compound & space group & system & theory & remark & theoretical band gap [eV] & experimental value \\
\hline
LiGaCl$_{4}$ & No. 82 & pressure: 2 GPa & DFT-HSE06 & - & 6.21 & - \\
InGa$_{2}$Al$_{3}$N$_{6}$ & No. 156 & - & DFT-HSE06 & - & 2.59 & - \\
tetragonal tungsten bronze K$_{2}$LaNb$_{5}$O$_{15}$ & No. 127 & -1.2% (001) biaxial strain & GW (G0W0@r2SCAN) & - & 3.18 & - \\
Pt$_{2}$PbSn & No. 43 & - & DFT-HSE06 & - & 0.00 & - \\
NaP$_{3}$O$_{8}$ & No. 12 & uniaxial strain ε = -3% along [001] & DFT-PBEsol & - & 4.50 & - \\
SnGeSi$_{6}$ & No. 82 & +2.4% (100) biaxial strain & r2SCAN-L & - & 0.44 & - \\
SnGe$_{3}$Si$_{6}$ & No. 44 & under +1.5% shear between [001] and [010] & GFN1-xTB (tight binding) & doubtful: the gap is so narrow that the bands may be crossed or inverted & 0.13 & - \\
La$_{2}$PdAs$_{2}$ & No. 194 & - & DFT-HSE06 & - & 0.00 & - \\
Pt$_{3}$Ni$_{3}$Cd$_{2}$ & No. 47 & without spin polarization & BLYP & - & 0.00 & - \\
Ba$_{2}$ZnBi$_{2}$ & No. 36 & - & DFT-HSE06 & - & 0.29 & - \\
MnIr$_{2}$Ga & No. 225 & - & WC & - & 0.00 & - \\
CdMn$_{3}$Se$_{2}$Te$_{2}$ & No. 160 & pressure: 2 GPa & PBEsol+DMFT & not the ground state & 0.49 & - \\
PbSiGe$_{2}$ & No. 25 & +1.5% biaxial strain parallel to (001), zero out-of-plane strain & DFT (LDA) & - & 0.00 & - \\
HgZn$_{4}$S$_{2}$Se$_{3}$ & No. 160 & -2.4% biaxial strain parallel to (10$\bar{1}$0), zero out-of-plane strain & vdW-DF-cx & - & 1.01 & - \\
HfTi3CN2 & P1 & - & DFT-PBEsol & - & 0.00 & - \\
Li$_{2}$CdSiS$_{2}$Se$_{2}$ & No. 42 & - & DFT-HSE06 & - & 2.97 & - \\
W$_{2}$MoSe$_{6}$ & No. 187 & - & vdW-DF3-opt1 & - & 1.04 & - \\
Au$_{2}$SiSe$_{3}$ & No. 36 & - & DFT (LDA) & doubtful: it relaxed to a cell whose proportions differ from the given one's by over 8% & 0.45 & - \\
rutile VO$_{2}$ & - & under +0.75% shear between [110] and [001] & mBEEF & - & 0.00 & unstrained VO2 (monoclinic): band gap 0.7 eV (semiconducting phase below 67 C) \\
Al$_{3}$B$_{2}$Sb$_{5}$ & No. 119 & -1.5% (001) biaxial strain & LAK & - & 0.60 & - \\
delafossite CuInO2 & R-3m & +1.12% shear strain between [0001] and [11-20] & DFT-r2SCAN & - & 0.68 & - \\
Li$_{8}$SnPbO$_{8}$ & No. 38 & keeping the Li$_{8}$SnGeO$_{8}$ lattice & DD-RSH-CAM & - & 5.40 & - \\
ZrTiGe$_{2}$O$_{8}$ & No. 82 & +2.4% (001) biaxial strain & DD-r2SCANH & - & 4.43 & - \\
Nb$_{3}$In & No. 123 & - & HISS & - & 0.00 & Nb3In (Pm-3n): band gap 0 eV (a metal, no gap) \\
MgCuZn2O4 & I-42m & on the lattice of MgCdZn2O4 & PBEsol+DMFT & - & 3.21 & - \\
CCl$_{3}$F$_{3}$Ge & No. 12 & uniaxial strain ε = +2% along [100] & GW (G0W0@r2SCAN) & - & 8.79 & - \\
Sc$_{8}$Te$_{3}$Se$_{9}$ & No. 5 & +1.5% (010) biaxial strain & DFT-r2SCAN & - & 0.79 & - \\
Au3Ag4 & Immm & +2.25% uniaxial strain along [100] & DFT-r2SCAN & - & 0.00 & - \\
SrGeH$_{6}$ & No. 225 & - & DD-RSH-CAM & - & 3.69 & - \\
Pb3Te4 & R-3m & - & vdW-DF3-opt1 & - & 0.00 & - \\
C$_{12}$H$_{12}$N$_{2}$Te$_{2}$ & No. 2 & pressure: 2 GPa & HSE06+D3(BJ) & doubtful: the cell isn't fully relaxed & 1.94 & - \\
SrWF$_{6}$ & No. 166 & - & DFT-PBEsol & - & 0.00 & - \\